* ferroelectric NNaO2: GGA-PBEsol average volume per atom 13.3 Å³/atom; vs experimental value: volume 13.00 Å³/atom (30 K, diffraction)
* tetragonal Al2HgS4 (space group I-4, No. 82): GGA-PBEsol average volume per atom 22.1 Å³/atom; vs experimental value: volume 22.07 Å³/atom (diffraction)
* hexagonal CuIr (space group P-6m2, No. 187): GGA-PBEsol average volume per atom 13.0 Å³/atom
* fluorite-type CoSi2, external pressure of 2 GPa: GGA-PBEsol average volume per atom 12.4 Å³/atom; vs experimental value: CoSi2 (Fm-3m) at ambient pressure: volume 12.87 Å³/atom (diffraction)
* cubic CaMg3O4 (space group Pm-3m, No. 221): PET-OMAD-S (machine-learned potential) average volume per atom 10.6 Å³/atom
* TlGaSe2 (space group I4/mcm): revTPSS average volume per atom 25.8 Å³/atom; vs experimental value: volume 26.01 Å³/atom (diffraction)
* inverse perovskite Ba3OPb: PET-OMAD-S (machine-learned potential) average volume per atom 32.0 Å³/atom; vs experimental value: volume 32.54 Å³/atom (diffraction)
* tetragonal Ag2BaS2 (space group I4/mmm, No. 139): GGA-PBE average volume per atom 23.4 Å³/atom; vs experimental value: Ag2BaS2 (P-3m1): volume 23.97 Å³/atom (diffraction)
* HfNiGe (space group F-43m): GGA-PBEsol average volume per atom 16.1 Å³/atom
* CuAl (space group P2/m): r²SCAN average volume per atom 13.2 Å³/atom; vs experimental value: CuAl (C2/m): volume 14.03 Å³/atom (diffraction)
* orthorhombic AlAs3GaIn (space group Imm2, No. 44): PET-OMAD-S (machine-learned potential) average volume per atom 24.5 Å³/atom
* fcc Al, external pressure of 20 GPa: MACE-MPA-0 (machine-learned potential) average volume per atom 14.1 Å³/atom; vs experimental value: Al (Fm-3m) at ambient pressure: volume 16.41 Å³/atom (diffraction)
* Ca2SeS (space group P4/mmm): DFT-LDA average volume per atom 22.9 Å³/atom
* half-Heusler CoSbTi (space group F-43m, No. 216): GGA-PBEsol average volume per atom 16.4 Å³/atom
* tetragonal GaInPSb (space group P4mm, No. 99): optB88-vdW average volume per atom 26.4 Å³/atom
* tetragonal B2NP (space group P-4m2, No. 115): GGA-PBEsol average volume per atom 8.5 Å³/atom
* CrB-type BNi, (100) biaxial strain, ε = -3.6%: AM05 average volume per atom 7.6 Å³/atom; vs experimental value: unstrained BNi (Cmcm): volume 8.02 Å³/atom (diffraction)
* B3 BeS, +1% [110] uniaxial strain: DFT-LDA average volume per atom 13.9 Å³/atom
* antifluorite Rb2Te: PET-OMAD-S (machine-learned potential) average volume per atom 49.9 Å³/atom
* beta-cristobalite O2Si (space group I-42d, No. 122), (001) biaxial strain, ε = +2.25%: r²SCAN average volume per atom 15.6 Å³/atom; vs experimental value: unstrained O2Si (P3121): volume 12.62 Å³/atom (diffraction)
* AlB2-type TaB2 (space group P6/mmm): DFT-LDA average volume per atom 8.9 Å³/atom; vs experimental value: volume 8.90 Å³/atom (diffraction)
* cubic TeZn (space group F-43m, No. 216), (001) biaxial strain, ε = +1.5%: PET-OMAD-S (machine-learned potential) average volume per atom 28.4 Å³/atom; vs experimental value: unstrained TeZn (F-43m): volume 28.22 Å³/atom (diffraction)
* rhombohedral ordered Cd0.5Hg0.5Se (space group R3m, No. 160): PET-OMAD-S (machine-learned potential) average volume per atom 28.5 Å³/atom
* HfNiSn half-Heusler: revPBE average volume per atom 19.5 Å³/atom; vs experimental value: volume 18.77 Å³/atom (diffraction)